Simulation summary

- zinc germanium nitride [R3m], (11-20) face, 8.1 Å thick film: PBEsol calculated bandgap 0.4 eV; vs experiment: bulk ZnGeN2 (Pna21): band gap = 3.2 eV (powder, diffuse reflectance at room temperature)